PBE predicts that chalcopyrite InLiTe2 (under biaxial strain of +3% in the (001) plane) has an atomic volume of 34.7 A^3/atom.

WC predicts that TiCrCN (space group R3m) (remark: not the ground state) has a calculated E_gap of 0.00 eV.

PBE+D3(BJ) gives MoTaSSe3 (space group P3m1) a N(E) within ~0.2 eV of E_F of 0.442 states/eV per atom.

PBE+D3(BJ) predicts that Sn2MoTaS8 (space group Pmm2) has an E_f of -0.52 eV per atom.

revPBE gives Al3NP2 (space group P3m1) (remark: doubtful: the gap is so narrow that the bands may be crossed or inverted) a calculated E_gap of 0.12 eV.

PBE gives NiCo2Ag (space group Pmm2) (constrained to the RhCo2Ni lattice) an avg. NN distance r_NN of 2.473 Å and an average distance from the Ag site to its 12 nearest neighbors of 2.584 Å.

r2SCAN predicts that AlIr3 (space group P-3m1) has a N(E) within ~0.4 eV of E_F of 0.677 states/eV per atom.

PBE predicts that Heusler MnCo2Si (space group Fm-3m) has an atomic volume of 11.1 A^3/atom. As measured, it has a volume of 11.09 Å³/atom (diffraction).

PET-OMat-S (machine-learned potential) gives SnO2 (space group P42/nmc) an atomic volume of 11.9 A^3/atom. When SnO2 (P42/mnm) is measured, the volume is 11.92 Å³/atom (diffraction).

r²SCAN+D3(BJ) gives 2H-PbI2 (under biaxial strain of -2.25% in the (0001) plane) an atomic volume of 41.9 A^3/atom. As measured, unstrained PbI2 (P-3m1) has a volume of 41.79 Å³/atom (diffraction).

LDA gives TaRuBa2O6 (space group P4/mmm) ((001) biaxial strain, ε_∥ = +3.6%, ε_⊥ = 0) a calculated E_gap of 0.00 eV.

r2SCAN gives Ag2S (space group Cmcm) (input structure: Cmcm, No. 63) an E_f of -0.13 eV per atom. When Ag2S (acanthite, P21/c) is measured, the formation enthalpy is -32 kJ/mol, or -0.111 eV/atom (298.15 K).

r2SCAN gives marcasite-type OsP2 (space group Pnnm) (remark: doubtful) an average electronic part of the relative permittivity of 16.18 and a directionally averaged long-wavelength refractive index of 4.022.

PBEsol gives NiAg (space group P4/mmm) (under uniaxial strain of +2.4% in the [001] direction, other dimensions fixed) a net magnetization of 0.15 μB/atom.

PBEsol gives ZnMg5S6 (space group P4/mmm) an E_f of -1.33 eV per atom.

r2SCAN predicts that CoPtPdMn (space group Pmmm) has a net magnetization of 0.00 μB/atom.